Computed values

* Tl2Sc2As2O (I4/mmm, tetragonal): DFT (r2SCAN) (remark: doubtful: it includes the strain energy of another functional's geometry) formation energy -1.38 eV per atom
* FeO2Cl (C2/m, monoclinic): hybrid DFT (HSE06) largest spin moment on one atom 4.183 μB
* CdFeC2O6 (R-3, rhombohedral), spin-paired calculation: DFT (PBEsol) (remark: doubtful: the cells may be in different spin or electronic states, so their differences needn't come from the stated change) energy relative to the ferromagnetic start 586.8 meV per Fe atom
* MgCu2TiTe4 (I-42m, tetragonal): DFT (r2SCAN) formation energy -0.51 eV per atom
* TiIrCu4 (F-43m, cubic): DFT (PBEsol) formation energy -0.17 eV per atom
* In2Ga2ZnCuO8 (Pm, monoclinic), +1% uniaxial strain parallel to [010]: DFT (r2SCAN) lattice constant a 5.781 Å, lattice constant b 3.397 Å, lattice constant c 8.544 Å, density 6.347 g/cm³, mean distance to the nearest neighbour 1.973 Å, shortest distance from O to its first shell of neighbours 1.920 Å
* PBr5 (P4/nmm, tetragonal): rev-vdW-DF2 formation energy -0.41 eV per atom [experimental value: PBr5 (Pbcm): formation enthalpy = -269.9 kJ/mol (298.15 K)]
* Y4Au3Sb (I4/mmm, tetragonal): hybrid DFT (HSE06) formation energy -0.93 eV per atom
* Cd2HgS2Te (Cm), at 1 GPa: DFT (PBEsol) volume 27.2 Å³ per atom
* Pb3MgSe4 (R-3m), -0.75% uniaxial strain along [1-100]: hybrid DFT (HSE06) computed smallest direct gap 0.943 eV
* C6H18Cr2N12 (R-3, rhombohedral), under uniaxial strain of +1.6% in the [1-100] direction, other dimensions fixed: rVV10 (remark: doubtful) mean electron effective mass 5.06 electron masses
* Zr4C2NO (Imma, orthorhombic): DFT (PBEsol) formation energy -1.70 eV per atom
* Ti4AuAsO2 (P-6m2, hexagonal): DFT (r2SCAN) density of states within about 0.2 eV of the Fermi level 0.448 states/eV per atom
* guanajuatite (Bi2Se3): DFT (r2SCAN) volume 29.7 Å³ per atom [experimental value: volume = 28.11 Å³/atom (diffraction)]
* CHF3 (P6_3, hexagonal), external pressure of 8 GPa: HSE06+D3 lattice constant a 4.798 Å, lattice constant c 4.367 Å, density 2.671 g/cm³, mean distance to the nearest neighbour 1.233 Å
* PbSn5Te6 (C2/m, monoclinic): r²SCANh computed smallest direct gap 0.592 eV
* Fe5In2Si (Fmmm), on the lattice of Fe5Al2Si: DFT (PBEsol) density of states within about 0.4 eV of the Fermi level 0.901 states/eV per atom, largest spin moment on one atom 2.035 μB
* Ni2In-type MnFeGe (P63/mmc), +3% uniaxial strain along [1-100]: DFT (r2SCAN) density of states within about 0.2 eV of the Fermi level 0.404 states/eV per atom, spin polarisation near the Fermi level 2.59 %, largest spin moment on one atom 3.447 μB, energy relative to the unstrained cell -45.85 meV/atom, uniaxial stress, positive in tension 2.936 GPa
* Cu2Co8In5Ga (I4/mmm): DFT (PBEsol) formation energy 0.12 eV per atom
* NiF3 (Pm-3m, cubic), fixed TiF3 cell: DFT (r2SCAN) transverse speed of sound in a polycrystal 3.517 km/s, elastic Debye temperature 460.9 K
* Sr2Ca2AsBiO (I4mm, tetragonal), biaxial ε∥ = +3%, (110) plane: DFT (PBEsol) onset of strong absorption (10 per μm) 1.801 eV, reflectance at 589 nm 35.99 %, refractive index at 589 nm 3.770, refractive index at 193 nm 1.077, extinction coefficient at 193 nm 1.728
* beta-CuCNS (R3m), +1.6% uniaxial strain along [11-20], other dimensions held: MACE-MPA-0 (machine-learned potential) energy relative to the unstrained cell 0.624 meV/atom, uniaxial stress, positive in tension 0.700 GPa
* Y3Zn2Ga (P-3m1, trigonal), biaxial ε∥ = +0.8%, (0001) plane: DFT (r2SCAN) strain normal to the (0001) plane -0.327 %
* P2TeS8 (C2/m, monoclinic): rVV10 (remark: doubtful: it relaxed to a cell whose proportions differ from the given one's by over 8%) hole mass (harmonic mean over directions) 1.723 m_e
* Li2SnGeS4 (Cm, monoclinic): DFT (r2SCAN) volume 21.6 Å³ per atom
* Cd5BeS3Te3 (Cm, monoclinic), biaxial ε∥ = -3.6%, (001) plane: DFT (PBEsol) mean electron effective mass 0.12 electron masses
* Cu2CdSiSe2Te2 (Fmm2, orthorhombic): DFT (r2SCAN) formation energy -0.34 eV per atom
* W2RuCo3 (R-3m, rhombohedral): DFT (r2SCAN) (remark: doubtful: two programs disagree under PBEsol) largest spin moment on one atom 1.646 μB
* HfZr3Co4 (Pmmm): SCAN (remark: doubtful) net magnetic moment 0.51 μB per atom
* ZnTe (F-43m): MACE-MPA-0+D3(BJ) (machine-learned potential) volume 28.6 Å³ per atom [experimental value: volume = 28.22 Å³/atom (diffraction)]
* Sr2CdO2I2 (C2/m, monoclinic): DFT (PBEsol) bulk modulus 36 GPa
* brownmillerite-type Sr2In2O5, +1.6% biaxial strain in (100), no Poisson relaxation: DFT (r2SCAN) (remark: doubtful) hole mass (harmonic mean over directions) 0.773 m_e